Calculated properties

formula & symmetry & system & method & remark & result \\
\hline
WPt & Fd-3m & (211) surface & r2SCAN meta-GGA & - & surface energy 2.41 J/m2 \\
YLiSiO$_4$ & P2$_1$/c & - & an estimate of Ce³⁺'s light (r²SCAN+U ΔSCF and a learned potential's force constants, scaled to measurement) & - & estimated energy of Ce³⁺'s 5d-4f emission 3.34 eV \\
Ag2CdSnSe3S & P1 & (101) surface & r2SCAN meta-GGA & perhaps lowered by a distortion & surface energy 0.36 J/m2 \\
CdCu$_2$SiSe$_3$S & Pmn2$_1$ & - & r2SCAN meta-GGA & - & binding energy of a hydrogen-like donor 19.5 meV; orbital radius of a hydrogen-like donor 36.0 Å; static permittivity that screens a point charge 10.2 \\